{"formula": "lanthanum palladium silicide La₂PdSi₃", "sg": "Pmm2, #25", "case": "(001) plane strained biaxially by +3%", "xc": "DFT (r2SCAN)", "lattice parameter a [angstrom]": 4.339, "cell length b [angstrom]": 4.483, "lattice constant c [angstrom]": 7.087, "mass density [g/cm3]": 5.644, "mean distance to the closest neighbouring atom [angstrom]": 2.672, "smallest first-neighbour distance of palladium [angstrom]": 2.388}
{"formula": "cobalt aluminum silicide CoAlSi", "sg": "P2₁/m, #11", "xc": "DFT (PBEsol)", "lattice parameter a [angstrom]": 4.543, "cell length b [angstrom]": 3.851, "lattice constant c [angstrom]": 4.830, "mass density [g/cm3]": 4.729, "mean distance to the closest neighbouring atom [angstrom]": 2.305, "β (conventional cell) [°]": 108.6}
{"formula": "Hf2ZrRh", "sg": "P4/mmm", "xc": "DFT (r2SCAN)", "lattice parameter a [angstrom]": 3.279, "lattice constant c [angstrom]": 7.353, "mass density [g/cm3]": 11.58, "mean distance to the closest neighbouring atom [angstrom]": 2.890}
{"formula": "silver indium selenide AgInSe₂", "sg": "R3̄m, #166", "case": "(112̄0) plane strained biaxially by +0.75%", "xc": "DFT (r2SCAN)", "lattice parameter a [angstrom]": 3.980, "lattice constant c [angstrom]": 20.05, "mass density [g/cm3]": 6.943, "mean distance to the closest neighbouring atom [angstrom]": 2.806, "smallest first-neighbour distance of selenium [angstrom]": 2.782, "longest Se bond length in the first coordination shell [angstrom]": 2.894, "expt.": "AgInSe2 (α-NaFeO2 type, R-3m): a = 3.947, c = 19.884 Å (300 K, metastable high-pressure phase at 1 bar); unstrained AgInSe2 (chalcopyrite, I-42d): density 5.81 g/cm³ (X-ray)"}
{"formula": "ZrIrCu intermetallic", "sg": "Cmcm, #63", "case": "P = 15 GPa", "xc": "DFT (r2SCAN)", "lattice parameter a [angstrom]": 4.104, "cell length b [angstrom]": 8.945, "lattice constant c [angstrom]": 4.989, "mass density [g/cm3]": 12.58, "mean distance to the closest neighbouring atom [angstrom]": 2.573, "smallest first-neighbour distance of zirconium [angstrom]": 2.667}
{"formula": "h-BN", "sg": "P63/mmc", "xc": "r²SCAN+rVV10", "lattice parameter a [angstrom]": 2.502, "lattice constant c [angstrom]": 6.460, "mass density [g/cm3]": 2.353, "mean distance to the closest neighbouring atom [angstrom]": 1.445, "smallest first-neighbour distance of boron [angstrom]": 1.445, "longest B bond length in the first coordination shell [angstrom]": 1.445, "expt.": "a = 2.504, c = 6.66 Å, density 2.27 g/cm³ (hexagonal, ceramic, sintered)"}
{"formula": "ordered In₀.₈Al₀.₂P₀.₆Sb₀.₄", "sg": "Imm2, #44", "case": "P = 8 GPa", "xc": "hybrid DFT (HSE06)", "lattice parameter a [angstrom]": 4.138, "cell length b [angstrom]": 4.167, "lattice constant c [angstrom]": 29.25, "mass density [g/cm3]": 5.417, "mean distance to the closest neighbouring atom [angstrom]": 2.510, "smallest first-neighbour distance of antimony [angstrom]": 2.554}
{"formula": "BaAgZn₂Ga intermetallic", "sg": "Imm2, #44", "case": "P = 2 GPa", "xc": "DFT (r2SCAN)", "lattice parameter a [angstrom]": 4.634, "cell length b [angstrom]": 4.700, "lattice constant c [angstrom]": 10.02, "mass density [g/cm3]": 6.783, "mean distance to the closest neighbouring atom [angstrom]": 2.749, "smallest first-neighbour distance of silver [angstrom]": 2.630}
{"formula": "Hf₂TiSSe₅", "sg": "Cm, #8", "case": "P = 1.5 GPa", "xc": "r²SCAN+D3(BJ)", "lattice parameter a [angstrom]": 13.45, "cell length b [angstrom]": 3.643, "lattice constant c [angstrom]": 8.664, "mass density [g/cm3]": 6.750, "mean distance to the closest neighbouring atom [angstrom]": 2.559, "smallest first-neighbour distance of selenium [angstrom]": 2.547}
{"formula": "Ti₄NbCo intermetallic", "sg": "P4/mmm, #123", "xc": "DFT (r2SCAN)", "lattice parameter a [angstrom]": 2.969, "lattice constant c [angstrom]": 10.91, "mass density [g/cm3]": 5.929, "mean distance to the closest neighbouring atom [angstrom]": 2.721, "smallest first-neighbour distance of niobium [angstrom]": 2.953, "longest Nb bond length in the first coordination shell [angstrom]": 2.969}
{"formula": "In2O3", "sg": "P63/mmc", "case": "at 6 GPa", "xc": "hybrid DFT (HSE06)", "lattice parameter a [angstrom]": 3.475, "lattice constant c [angstrom]": 12.34, "mass density [g/cm3]": 7.143, "mean distance to the closest neighbouring atom [angstrom]": 2.099, "smallest first-neighbour distance of indium [angstrom]": 2.006, "longest In bond length in the first coordination shell [angstrom]": 2.223, "expt.": "In2O3 (cubic bixbyite, Ia-3) at ambient pressure: density 7.17 g/cm³ (298 K)"}
{"formula": "NaBC", "sg": "P-6m2", "xc": "DFT (PBEsol)", "lattice parameter a [angstrom]": 2.806, "lattice constant c [angstrom]": 4.167, "mass density [g/cm3]": 2.677, "mean distance to the closest neighbouring atom [angstrom]": 1.960}
{"formula": "WZnAl₂ intermetallic", "sg": "I4̄m2, #119", "xc": "DFT (r2SCAN)", "lattice parameter a [angstrom]": 3.703, "lattice constant c [angstrom]": 8.457, "mass density [g/cm3]": 8.684, "mean distance to the closest neighbouring atom [angstrom]": 2.618, "smallest first-neighbour distance of tungsten [angstrom]": 2.618, "longest W bond length in the first coordination shell [angstrom]": 2.810}
{"formula": "AlN", "sg": "Fm-3m", "xc": "hybrid DFT (HSE06)", "lattice parameter a [angstrom]": 4.030, "mass density [g/cm3]": 4.159, "mean distance to the closest neighbouring atom [angstrom]": 2.015, "expt.": "a = 4.04 Å (rocksalt); AlN (P63mc): density 3.3 g/cm³ (ceramic, AlN > 97%)"}
{"formula": "ordered Sn₂Te₂Se₀.₅S₀.₅", "sg": "P2/m, #10", "xc": "r²SCAN+rVV10", "lattice parameter a [angstrom]": 7.174, "cell length b [angstrom]": 4.160, "lattice constant c [angstrom]": 10.14, "mass density [g/cm3]": 6.225, "mean distance to the closest neighbouring atom [angstrom]": 2.919, "β (conventional cell) [°]": 104.9}
{"formula": "mercury telluride HgTe", "sg": "F4̄3m, #216", "xc": "DFT (r2SCAN)", "lattice parameter a [angstrom]": 6.579, "mass density [g/cm3]": 7.657, "mean distance to the closest neighbouring atom [angstrom]": 2.849, "avg. distance from Hg to its 4 NNs [angstrom]": 2.849, "expt.": "a = 6.453 Å, density 8.17 g/cm³"}
{"formula": "Co3N", "sg": "P6322", "case": "+1.5% uniaxial strain along [0001]", "xc": "DFT (r2SCAN)", "lattice parameter a [angstrom]": 4.510, "lattice constant c [angstrom]": 4.340, "mass density [g/cm3]": 8.289, "mean distance to the closest neighbouring atom [angstrom]": 1.870, "smallest first-neighbour distance of cobalt [angstrom]": 1.870, "longest Co bond length in the first coordination shell [angstrom]": 1.870, "expt.": "unstrained Co3N (hexagonal close-packed): density 7.92 g/cm³"}
{"formula": "Mg₃BN₃", "sg": "P4/mmm, #123", "case": "(001) plane strained biaxially by +3%", "xc": "DFT (r2SCAN)", "lattice parameter a [angstrom]": 3.169, "lattice constant c [angstrom]": 7.764, "mass density [g/cm3]": 2.678, "mean distance to the closest neighbouring atom [angstrom]": 1.751, "smallest first-neighbour distance of magnesium [angstrom]": 1.995, "longest Mg bond length in the first coordination shell [angstrom]": 2.306, "expt.": "Mg3BN3 (tetragonal, high-pressure phase): density 2.8 g/cm³ (calculated from lattice parameters)"}
{"formula": "lead titanium tin oxide Pb₂TiSnO₆", "sg": "P4mm, #99", "xc": "DFT (r2SCAN)", "lattice parameter a [angstrom]": 4.000, "lattice constant c [angstrom]": 8.187, "mass density [g/cm3]": 8.582, "mean distance to the closest neighbouring atom [angstrom]": 2.080}
{"formula": "Rh₃Ir intermetallic", "sg": "Pm3̄m, #221", "xc": "DFT (r2SCAN)", "lattice parameter a [angstrom]": 3.810, "mass density [g/cm3]": 15.04, "mean distance to the closest neighbouring atom [angstrom]": 2.694, "smallest first-neighbour distance of iridium [angstrom]": 2.694, "longest Ir bond length in the first coordination shell [angstrom]": 2.694}
{"formula": "cubic perovskite SrTiO₃", "xc": "DFT (r2SCAN)", "lattice parameter a [angstrom]": 3.907, "mass density [g/cm3]": 5.109, "mean distance to the closest neighbouring atom [angstrom]": 2.115, "smallest first-neighbour distance of titanium [angstrom]": 1.953, "longest Ti bond length in the first coordination shell [angstrom]": 1.953, "expt.": "a = 3.905 Å (perovskite, 298 K, cubic or pseudocubic cell), density 5.1 g/cm³"}
{"formula": "molybdenum chloride MoCl₃", "sg": "R3̄c, #167", "xc": "DFT (r2SCAN)", "lattice parameter a [angstrom]": 6.119, "lattice constant c [angstrom]": 16.70, "mass density [g/cm3]": 3.721, "mean distance to the closest neighbouring atom [angstrom]": 2.454, "expt.": "MoCl3 (phase not stated): density 3.74 g/cm³"}
{"formula": "SnH4", "sg": "C2/c", "xc": "HSE06+D3", "lattice parameter a [angstrom]": 9.117, "lattice constant c [angstrom]": 9.006, "mass density [g/cm3]": 2.459, "mean distance to the closest neighbouring atom [angstrom]": 1.704, "β (conventional cell) [°]": 119.6, "smallest first-neighbour distance of hydrogen [angstrom]": 1.704, "expt.": "a = 8.874, b = 4.547, c = 8.757 Å (5 K, neutron powder diffraction, on the paper's own axes)"}
{"formula": "Zr2TaSiC4", "sg": "P3m1", "xc": "DFT (r2SCAN)", "lattice parameter a [angstrom]": 3.406, "lattice constant c [angstrom]": 11.39, "mass density [g/cm3]": 6.378, "mean distance to the closest neighbouring atom [angstrom]": 2.040, "smallest first-neighbour distance of carbon [angstrom]": 1.969, "longest C bond length in the first coordination shell [angstrom]": 2.194}
{"formula": "NaPtPS4", "sg": "I4/mcm", "case": "at 1 GPa", "xc": "DFT (r2SCAN)", "lattice parameter a [angstrom]": 7.160, "lattice constant c [angstrom]": 12.41, "mass density [g/cm3]": 3.939, "mean distance to the closest neighbouring atom [angstrom]": 2.238, "smallest first-neighbour distance of platinum [angstrom]": 2.326, "longest Pt bond length in the first coordination shell [angstrom]": 2.326}
{"formula": "Ge₂Si₂C", "sg": "R3m, #160", "xc": "DFT (r2SCAN)", "lattice parameter a [angstrom]": 3.606, "lattice constant c [angstrom]": 45.09, "mass density [g/cm3]": 4.189, "mean distance to the closest neighbouring atom [angstrom]": 2.140, "smallest first-neighbour distance of silicon [angstrom]": 1.879, "longest Si bond length in the first coordination shell [angstrom]": 2.375}
{"formula": "VAu", "sg": "P4/nmm", "case": "at 16 GPa", "xc": "DFT (r2SCAN)", "lattice parameter a [angstrom]": 3.120, "lattice constant c [angstrom]": 5.906, "mass density [g/cm3]": 14.32, "mean distance to the closest neighbouring atom [angstrom]": 2.607}
{"formula": "anatase HfO2", "sg": "I41/amd", "case": "at 12 GPa", "xc": "DFT (r2SCAN)", "lattice parameter a [angstrom]": 3.932, "lattice constant c [angstrom]": 10.15, "mass density [g/cm3]": 8.909, "mean distance to the closest neighbouring atom [angstrom]": 2.017, "smallest first-neighbour distance of hafnium [angstrom]": 2.017, "longest Hf bond length in the first coordination shell [angstrom]": 2.088, "expt.": "HfO2 (phase not stated) at ambient pressure: density 10.2 g/cm³"}
{"formula": "Cu₃AsSe₄", "sg": "P4̄3m, #215", "xc": "DFT (r2SCAN)", "lattice parameter a [angstrom]": 5.557, "mass density [g/cm3]": 5.626, "mean distance to the closest neighbouring atom [angstrom]": 2.394, "smallest first-neighbour distance of selenium [angstrom]": 2.381, "longest Se bond length in the first coordination shell [angstrom]": 2.484, "expt.": "Cu3AsSe4 (I-42m): density 5.61 g/cm³"}
{"formula": "CaAuAgIn intermetallic", "sg": "F4̄3m, #216", "xc": "DFT (r2SCAN)", "lattice parameter a [angstrom]": 6.981, "mass density [g/cm3]": 8.975, "mean distance to the closest neighbouring atom [angstrom]": 3.023}
{"formula": "Ba2Zn4AlGaSn2", "sg": "Amm2", "xc": "DFT (r2SCAN)", "lattice parameter a [angstrom]": 6.529, "cell length b [angstrom]": 6.565, "lattice constant c [angstrom]": 11.18, "mass density [g/cm3]": 6.034, "mean distance to the closest neighbouring atom [angstrom]": 2.830}
{"formula": "ordered In₀.₂₅Ga₀.₅Al₀.₂₅As", "sg": "Amm2, #38", "xc": "hybrid DFT (HSE06)", "lattice parameter a [angstrom]": 4.092, "cell length b [angstrom]": 8.184, "lattice constant c [angstrom]": 11.60, "mass density [g/cm3]": 4.968, "mean distance to the closest neighbouring atom [angstrom]": 2.480, "smallest first-neighbour distance of gallium [angstrom]": 2.446}